formula, space group, theory, result, lab value
CuSe, Fm-3m, r²SCAN+D3(BJ), theoretical density 7.275 g/cc; avg. NN distance rNN 2.534 Å; cell length a 5.067 Å; smallest separation between any copper atom and another atom 2.534 Å, "CuSe (klockmannite, P63/mmc): density = 6.122 g/cm³ (298 K, X-ray density)"
stishovite (SiO2), P42/mnm, PBEsol, theoretical density 4.180 g/cc; avg. NN distance rNN 1.774 Å; cell length a 4.210 Å; unit-cell edge length c 2.693 Å; smallest separation between any silicon atom and another atom 1.774 Å, "density = 4.3 g/cm³ (stishovite, approximate value), a = 4.179, c = 2.665 Å (powder)"
ScBN2, P3m1, r²SCAN+rVV10, theoretical density 3.338 g/cc; avg. NN distance rNN 1.774 Å; cell length a 2.827 Å; unit-cell edge length c 6.021 Å; mean Sc-site bond distance (CN = 3) 1.910 Å, -
ZnSnN2, F-43m, PBE, theoretical density 6.247 g/cc; avg. NN distance rNN 2.062 Å; cell length a 9.663 Å, -
HfSi3O8, C2/m, LDA, theoretical density 6.192 g/cc; avg. NN distance rNN 1.797 Å; cell length a 8.502 Å; length of lattice vector b 5.708 Å; unit-cell edge length c 4.322 Å; lattice parameter β (conventional cell) 92.27 deg, -
Cr2O3S3, Cmmm, PBEsol, theoretical density 3.206 g/cc; avg. NN distance rNN 1.947 Å; cell length a 8.393 Å; length of lattice vector b 8.814 Å; unit-cell edge length c 3.475 Å; mean Cr-site bond distance (CN = 3) 1.731 Å, -
CsMn2B2, I4/mmm, PBE, theoretical density 4.465 g/cc; avg. NN distance rNN 2.375 Å; cell length a 3.870 Å; unit-cell edge length c 13.13 Å; mean B-site bond distance (CN = 4) 2.016 Å, -
rock-salt VC, Fm-3m, LDA, theoretical density 6.119 g/cc; avg. NN distance rNN 2.044 Å; cell length a 4.088 Å; mean V-site bond distance (CN = 6) 2.044 Å, "density = 5.77 g/cm³ (face-centred cubic), a = 4.16 Å"
CrFeBAs, Pmn2_1, PBE, theoretical density 7.032 g/cc; avg. NN distance rNN 2.119 Å; cell length a 3.021 Å; length of lattice vector b 6.206 Å; unit-cell edge length c 4.877 Å; mean As-site bond distance (CN = 9) 2.526 Å, -
ZrSe2, Fm-3m, PBE, theoretical density 5.758 g/cc; avg. NN distance rNN 2.858 Å; cell length a 6.599 Å; mean Se-site bond distance (CN = 4) 2.858 Å, ZrSe2 (P-3m1): density = 5.47 g/cm³
PdPtGeSi, Pm, PBE, theoretical density 10.43 g/cc; avg. NN distance rNN 2.467 Å; cell length a 5.714 Å; length of lattice vector b 3.623 Å; unit-cell edge length c 6.187 Å; lattice parameter β (conventional cell) 90.18 deg, -
Mo2ZrCN2, I4/mmm, PBEsol, theoretical density 8.334 g/cc; avg. NN distance rNN 2.123 Å; cell length a 3.146 Å; unit-cell edge length c 13.01 Å; mean Mo-site bond distance (CN = 6) 2.196 Å, -
CdCrO4, I4_1/amd, PBEsol, theoretical density 4.885 g/cc; avg. NN distance rNN 1.750 Å; cell length a 6.978 Å; unit-cell edge length c 6.378 Å; mean Cd-site bond distance (CN = 8) 2.409 Å, CdCrO4 (Cmcm): density = 4.42 g/cm³
ZnTe, P6_3mc, PBE, theoretical density 5.426 g/cc; avg. NN distance rNN 2.674 Å; cell length a 4.373 Å; unit-cell edge length c 35.67 Å; mean Te-site bond distance (CN = 4) 2.677 Å, "ZnTe (cubic, F-43m): density = 5.636 g/cm³ (single crystal, 298 K)"
NaSc2AuO4, C2/m, PBE, theoretical density 5.410 g/cc; avg. NN distance rNN 2.077 Å; length of lattice vector b 3.261 Å; unit-cell edge length c 5.608 Å; lattice parameter β (conventional cell) 99.17 deg; mean Au-site bond distance (CN = 2) 2.034 Å, -
CuAu-I ordered InGaAs2, P-4m2, PBEsol, theoretical density 5.471 g/cc; avg. NN distance rNN 2.513 Å; cell length a 4.146 Å; unit-cell edge length c 5.905 Å; mean As-site bond distance (CN = 4) 2.547 Å, -